{"compound": "PdNi3Ge2", "space_group": "P3m1, no. 156", "method": "PET-OMat-S (machine-learned potential)", "volume [Å³/atom]": 13}
{"compound": "C4O2S4", "space_group": "P21/c, no. 14", "experiment": "volume = 17.27 Å³/atom (293 K, diffraction)", "method": "rVV10", "volume [Å³/atom]": 16}
{"compound": "chromium heminitride (Cr2N)", "space_group": "P42/mnm, no. 136", "experiment": "Cr2N (P-31m): volume = 9.97 Å³/atom (diffraction)", "method": "SevenNet-l3i5 (machine-learned potential)", "volume [Å³/atom]": 10}
{"compound": "krypton (Kr)", "space_group": "Fm-3m, no. 225", "system": "+3% equibiaxial strain in (111)", "method": "MACE-MPA-0+D3(BJ) (machine-learned potential)", "volume [Å³/atom]": 48}
{"compound": "In7GaSe5S3", "space_group": "P3m1, no. 156", "system": "at 3 GPa", "method": "r2SCAN+D3(BJ)", "volume [Å³/atom]": 26}
{"compound": "Ti2GaC MAX phase", "space_group": "P63/mmc", "system": "-3% biaxial strain in the (11-20) plane", "method": "SevenNet-0 (machine-learned potential)", "volume [Å³/atom]": 13}
{"compound": "L11 PtCu", "space_group": "R-3m", "method": "OFR2", "volume [Å³/atom]": 13}
{"compound": "Ca4SnGeSe6", "space_group": "C2/m, no. 12", "method": "DFT (PBEsol)", "volume [Å³/atom]": 25}